Formula & Space group & System & Functional & Remark & Theoretical band gap [eV] & experiment \\
\hline
orthorhombic Ni₃MnY₂Ge₄ & #21 & - & r²SCAN & - & 0.00 & - \\
rhombohedral CoKSe₂ & #166 & - & r²SCAN & - & 0.98 & - \\
Ru4Zn3NiP4 & P-43m & - & HSE & - & 0.00 & - \\
trigonal Hg₂Cd₆Se₅Te₃ & #156 & - & SCAN & - & 0.00 & - \\
hexagonal SnGaTi₄ & #187 & -4.5% biaxial strain in (11-20), no Poisson relaxation & HSE & - & 0.00 & - \\
orthorhombic Cu₂SO & #69 & - & MS1 & - & 0.00 & - \\
monoclinic Tl₂YLaTeS₃ & #6 & - & DSH & - & 2.31 & - \\
hexagonal NbTiGeC & #187 & - & r²SCAN & - & 0.00 & - \\
orthorhombic ZnMgO₂ & #65 & -1.5% (001) biaxial strain & GGA-PBEsol & - & 1.91 & ZnMgO2 (alloy, P63mc): band gap 4.5 eV (film) \\
InGaZnO4 & R3m & -2% biaxial strain in the (0001) plane & GGA-PBEsol & - & 1.22 & unstrained InGaZnO4 (R-3m): band gap 3.5 eV (single crystal) \\
tetragonal ZnNiPtAl & #119 & - & r²SCAN & - & 0.00 & - \\
rhombohedral Zn₂Pb₃SeTe₄ & #160 & in the Hg₃Zn₂SeTe₄ lattice & HISS+SOC & - & 0.38 & - \\
Cu2ZnHfS4 & I-42m & -0.8% biaxial strain in the (001) plane & HSE12s+SOC & - & 2.55 & - \\
monoclinic InAg₃Sr₂ & #8 & in the Ba₂Ag₃In lattice & SG4 & - & 0.00 & - \\
MgCd3SeTe3 & R3m & - & HSE & - & 1.63 & - \\
orthorhombic TiAg₂Cs₂S₄ & #21 & - & TASK & - & 2.32 & TiAg2Cs2S4 (P42/mcm): optical gap 2.44 eV (at an unstated temperature, from optical measurements) \\
γ-H₄NBr & #129 & - & HSE06+D3 & - & 5.67 & - \\
MgPb3Sn2Se6 & C2/m & at 4 GPa & PBE0 & doubtful: the k-mesh, or the interpolation on it, may be too coarse & 0.65 & - \\
tetragonal W₂TaZrGe₂ & #99 & - & DFT-LDA & - & 0.00 & - \\
monoclinic CrCoCu₂O₄ & #12 & +1.2% (001) biaxial strain & HISS & - & 3.27 & - \\
rhombohedral Zn₂Pb₃Se₅ & #160 & +2% (0001) biaxial strain & DD-RSH-CAM & - & 1.29 & - \\
monoclinic niobium disulfide & #8 & - & HSE06+D3(BJ) & - & 0.00 & NbS2 (2H, P63/mmc): band gap 0 eV (a metal, no gap) \\
sulvanite-type NbCu₃Te₄ & - & - & r²SCAN & - & 1.12 & - \\
orthorhombic BiBa₂KO₅ & #71 & -1% (010) biaxial strain & r2SCAN+D3(BJ) & - & 2.10 & - \\
tetragonal SnCdAgNaS₄ & #82 & in the NaAgZnSnS₄ lattice & PBEsol+D3 & - & 1.01 & - \\
TiNi2 & Fd-3m & -1.6% uniaxial strain along [001] & HSE & - & 0.00 & - \\
tetragonal Tl₂Se₅ & #87 & - & GGA-PBEsol & - & 0.62 & - \\
Ca2La2Al3GaSi4 & Cm & - & HSE & - & 0.00 & - \\
PbCd2SeTe2 & Cm & - & HSE & - & 1.77 & - \\
Ta4Au & I4/m & +1% biaxial strain in the (110) plane & HSE & - & 0.00 & - \\
monoclinic GeSi₂C₃ & #8 & - & HSE03 & - & 0.88 & - \\
SrPdF6 & Fm-3m & - & HSE & - & 4.62 & - \\